Simulation summary

Zr3Mo3C2N4 in P-3m1 by DFT (PBEsol) → V/N 11.4 A^3/atom
WMoS2Te2 in P3m1, +1.5% biaxial strain in the (0001) plane by PET-OMat-S+D3(BJ) (machine-learned potential) → V/N 20.9 A^3/atom
PtNiGe2 in P21/m, -0.5% biaxial strain in the (001) plane by DFT (PBE) → V/N 15.3 A^3/atom
CoHfSi2 in Pmmm by DFT (PBEsol) → V/N 13.6 A^3/atom
CdMg4O6Zn in Pm by MACE-MPA-0 (machine-learned potential) → V/N 10.4 A^3/atom
C15 V2Zr in Fd-3m by AM05 → V/N 16.0 A^3/atom; vs expt.: volume 17.15 Å³/atom (diffraction)
Ca4Cr3MoO12 in P1 by PBE+U → V/N 11.5 A^3/atom
CsCl-type GaNi, ε_biax = -3% in the (110) plane by revTPSS → V/N 11.4 A^3/atom; vs expt.: unstrained GaNi (Pm-3m): volume 12.09 Å³/atom (diffraction)
CoMn in R-3m by DFT (PBEsol) (remark: doubtful) → V/N 10.1 A^3/atom
Al2Cu in I4/mmm, at a pressure of 3 GPa by EAM (force field) → V/N 13.2 A^3/atom; vs expt.: Al2Cu (I4/mcm) at ambient pressure: volume 14.96 Å³/atom (diffraction)
ordered Sn0.25Si0.25Ge0.5O2 in C2/m, ordered, space group C2/m, 67% unlike pairs by DFT (PBE) → V/N 10.0 A^3/atom
Ge5Pb3 in Pm by DFT (r2SCAN) → V/N 29.7 A^3/atom
As2In6P3Sb in P-4m2, under uniaxial strain of -1.2% in the [110] direction by GFN1-xTB (tight binding) → V/N 28.1 A^3/atom
ordered Cd0.25Zn0.75S0.875Se0.125 in Cm, ε_biax = -0.75% in the (010) plane by DFT (PBEsol) → V/N 20.8 A^3/atom
TaVS5 in I4mm, at 1 GPa by PET-OMat-S (machine-learned potential) → V/N 31.5 A^3/atom
AlBIn4N6 in P3m1 by DFT (PBEsol) → V/N 13.1 A^3/atom